Calculated properties

Task: estimate the PBEsol result for Sr2Pt3LiSb4 [P-4m2].
Answer: frequency of the lowest Γ-point optical mode (negative values denote imaginary frequencies) 35.71 cm^-1

Task: estimate the MACE-MPA-0 (machine-learned potential) result for B₈N₃As₄Sb [P3m1, trigonal].
Answer: frequency of the lowest Γ-point optical mode (negative values denote imaginary frequencies) -59.15 cm^-1

Q: What does MACE-MPA-0 (machine-learned potential) give for TaCu5 [P-62m]?
A: The frequency of the lowest Γ-point optical mode (negative values denote imaginary frequencies) is 90.80 cm^-1.

Q: What does SevenNet-0 (machine-learned potential) give for Ba₂HfMoO₆ [Fm-3m, cubic]?
A: The frequency of the lowest Γ-point optical mode (negative values denote imaginary frequencies) is 86.86 cm^-1.

Task: estimate the HSE06 result for UIr₃B₂ [P6/mmm, hexagonal] (uniaxial strain ∥ [0001]: +1.5%) (remark: doubtful).
Answer: frequency of the lowest Γ-point optical mode (negative values denote imaginary frequencies) 52.38 cm^-1

Q: What does PET-OMat-S (machine-learned potential) give for NiAgPd₂In₂ [P3m1, trigonal]?
A: The frequency of the lowest Γ-point optical mode (negative values denote imaginary frequencies) is 67.72 cm^-1.

Q: What does r²SCAN give for Ca₃Cu₂Be₂P₄ [P-3m1, trigonal]?
A: The frequency of the lowest Γ-point optical mode (negative values denote imaginary frequencies) is 74.73 cm^-1.

Q: What does MACE-MPA-0+D3(BJ) (machine-learned potential) give for C₇H₈O₂Te [P-1, triclinic] (remark: doubtful: it relaxed to a cell whose proportions differ from the given one's by over 8%)?
A: The frequency of the lowest Γ-point optical mode (negative values denote imaginary frequencies) is 27.67 cm^-1.

Task: estimate the PBEsol result for Tl₂FeFCl₃ [Immm, orthorhombic] (remark: not the ground state).
Answer: frequency of the lowest Γ-point optical mode (negative values denote imaginary frequencies) 27.07 cm^-1

Task: estimate the PET-OMat-S (machine-learned potential) result for PbZn₄S₅ [I4/mmm, tetragonal].
Answer: frequency of the lowest Γ-point optical mode (negative values denote imaginary frequencies) -146.9 cm^-1

In the lab, unstrained NaO4I (I41/a) shows a refractive index of 1.705 (powder, at 589 nm, in the basal plane, grain immersion in white light).
Q: What does PBEsol give for scheelite-type NaO4I [I41/a] (+1% biaxial strain in the (001) plane, other dimensions held)?
A: The frequency of the lowest Γ-point optical mode (negative values denote imaginary frequencies) is 86.89 cm^-1, the average electronic part of the relative permittivity is 3.294 and the isotropically averaged refractive index n(λ → ∞) is 1.815.

Task: estimate the PBEsol result for PbCaSn₂O₆ [P4/mmm, tetragonal].
Answer: frequency of the lowest Γ-point optical mode (negative values denote imaginary frequencies) -205.5 cm^-1, average electronic part of the relative permittivity 5.136 and isotropically averaged refractive index n(λ → ∞) 2.266